Calculated properties

compound & space group & functional & remark & E$_{f}$ [eV/atom] & measured \\
\hline
rock-salt LuS & Fm-3m & revPBE & doubtful: it includes the strain energy of another functional's geometry & -1.67 & formation enthalpy = -416.6 kJ/mol (powder, 298 K, Knudsen effusion mass spectrometry with Gibbs-Duhem integration) \\
WMoGeSi$_{3}$ & Cm & PET-MAD-S 1.6 (machine-learned potential) & - & -0.27 & - \\
Sr$_{2}$HfZrO$_{6}$ & Fm-3m & MACE-MPA-0 (machine-learned potential) & - & -3.44 & - \\
Co$_{4}$HfZrSi$_{4}$ & C2/m & GGA-PBE & - & -0.77 & - \\
In$_{2}$PSb & P3m1 & RPBE & - & -0.15 & - \\
Cu$_{2}$RhCoAl$_{4}$ & P4/mmm & SevenNet-l3i5 (machine-learned potential) & - & -0.56 & - \\
Fe2CoNi2 & I4mm & revTPSS & doubtful: it includes the strain energy of another functional's geometry & 0.01 & - \\
Cs$_{2}$TaNbO$_{6}$ & Pmm2 & r²SCAN & doubtful: it includes the strain energy of another functional's geometry & -2.77 & - \\